DFT results

According to PET-OMat-S (machine-learned potential), AlCTaTi in P-3m1, no. 164 has a volume of 14.3 Å³ per atom.

At the WC level, a sheet of SeSn (-1% biaxial strain in its plane) shows an electron affinity of 3.51 eV.

According to PBEsol, AsGaIn3Sb3 in Pmm2, no. 25 (+1.6% uniaxial strain along [010]) has a lattice constant a of 4.454 Å, a lattice constant b of 4.539 Å, a lattice constant c of 12.53 Å, a density of 5.600 g/cm³, a mean distance to the nearest neighbour of 2.713 Å and a shortest distance from Sb to its first shell of neighbours of 2.684 Å.

According to PBE+D3(BJ), rock salt MgSe in Fm-3m, no. 225 has a hole mass (harmonic mean over directions) of 0.357 m_e.

According to PBE, La2Mg17Mn4 in Cm, no. 8 has a net magnetic moment of 0.30 μB per atom.

According to SevenNet-l3i5 (machine-learned potential), CdMn3S4 in P-3m1, no. 164 (at 1.5 GPa) has a volume of 17.5 Å³ per atom.

According to PBEsol, a sheet of Cl2Co (+1.5% uniaxial strain along a shortest lattice vector, other dimensions held) has a lowest optical phonon at the zone centre (negative if imaginary) of 154.9 cm⁻¹.

At the PET-OMat-S (machine-learned potential) level, CdGeP2 in R3m (+1.5% biaxial strain in the (0001) plane) shows a volume of 24.4 Å³ per atom. Experiment gives unstrained CdGeP2 (I-42d) a volume of 22.15 Å³/atom (diffraction).

According to PW91, Ge2STe in Pm, no. 6 (-1.6% biaxial strain in the (100) plane) (remark: doubtful: the gap is so narrow that the bands may be crossed or inverted) has a computed band gap of 0.09 eV.

According to r²SCAN, In6NP3Sb2 in P3m1, no. 156 (-2.4% uniaxial strain along [1-100]) has a lattice constant a of 4.148 Å, a lattice constant c of 21.05 Å, a density of 5.411 g/cm³, a mean distance to the nearest neighbour of 2.506 Å, a shortest distance from P to its first shell of neighbours of 2.516 Å and a longest distance from P to its first shell of neighbours of 2.598 Å.

According to SCAN, AgGeY in P-62m, no. 189 (-3% uniaxial strain along [11-20], other dimensions held) has a computed band gap of 0.00 eV.

According to r2SCANh, Ge5Si in P-3m1, no. 164 (-1% biaxial strain in the (0001) plane) has a computed band gap of 0.78 eV.

At the PET-OMAD-S (machine-learned potential) level, Al3InN4 in Cm, no. 8 shows a volume of 11.6 Å³ per atom.

According to PBE, Co6MnO8 in R-3m, no. 166 has a density of 6.029 g/cm³, a mean distance to the nearest neighbour of 2.005 Å, a lattice constant a of 5.832 Å, a lattice constant c of 15.05 Å and a mean distance from the Co site to its 6 nearest neighbours of 2.104 Å.

According to PET-OMat-S (machine-learned potential), Co5Fe2 in I4/mmm, no. 139 has a formation energy of 0.03 eV per atom.

At the LDA level, VNbCSi in R3m (on the lattice of TaNbCSi) shows a density of states within about 0.2 eV of the Fermi level of 0.870 states/eV per atom and a mean Fermi velocity of 3.519 10⁵ m/s.

At the MACE-MPA-0 (machine-learned potential) level, AuKNa2O2 in I4mm, no. 107 shows a formation energy of -1.15 eV per atom.

At the MACE-MPA-0+D3(BJ) (machine-learned potential) level, Mg2O5Zn3 in Imm2, no. 44 shows a shear modulus (Hill average) of 42.87 GPa, a Young's modulus (Hill average) of 116.2 GPa, a Poisson's ratio (Hill average) of 0.355, a longitudinal speed of sound in a polycrystal of 6.531 km/s, a transverse speed of sound in a polycrystal of 3.095 km/s and an elastic Debye temperature of 452.2 K.

According to PBEsol, pyrolusite (MnO2) (remark: not the ground state; doubtful) has a density of states within about 0.2 eV of the Fermi level of 0.240 states/eV per atom and a spin polarisation near the Fermi level of 48.86 %.

According to PBE+D2, C2SiTi in P3m1, no. 156 (remark: doubtful) has a mean electron effective mass of 0.31 electron masses.

According to PET-OMat-S (machine-learned potential), Si8C5Ge3 in Cm (-2.4% uniaxial strain along [001]) has a volume of 13.7 Å³ per atom.

According to EAM (force field), CoCu2Pt3 in P3m1, no. 156 (-3% biaxial strain in the (11-20) plane) has a volume of 12.7 Å³ per atom.

According to rev-vdW-DF2, PbSSeSn in P3m1, no. 156 has a computed band gap of 0.65 eV.

According to PBE, Ba2SrZr3O9 in P-3m1 has a volume of 15.0 Å³ per atom.